## silicon(IV) oxide (No. 87)
DFT (r2SCAN) results
cell volume per atom: 9.4 Å³ per atom
expt.: SiO2 (P3221): volume = 12.55 Å³/atom (diffraction)

## MoS$_{8}$Ta$_{2}$V (No. 25)
r2SCAN+rVV10 results
remark: doubtful: it includes the strain energy of another functional's geometry
formation energy from the elements: -1.17 eV/atom

## FeIr$_{7}$ (No. 225)
DFT (LDA) results
remark: not the ground state; doubtful
cell volume per atom: 13.5 Å³ per atom

## KNaO (No. 160)
MACE-MPA-0 (machine-learned potential) results
remark: without LO-TO splitting
highest-frequency Γ mode without LO–TO splitting: 270 cm-1